Computed values

Compound	Space group	expt.	Theory	Remark	Bulk modulus K [GPa]
Ge3 Pb1 S2 Te2	R-3m, #166	-	MACE-MPA-0 (machine-learned potential)	-	51
manganese silicide (MnSi)	Pm-3m, #221	MnSi (P213): bulk modulus = 167 GPa (X-ray diffraction in a diamond anvil cell)	DFT (r2SCAN)	doubtful	257
Co3 Fe3 Mn1 Pt1	P4mm, #99	-	DFT (PBEsol)	not the ground state	180
Ga5PAs3Sb	Imm2	-	DFT (r2SCAN)	-	70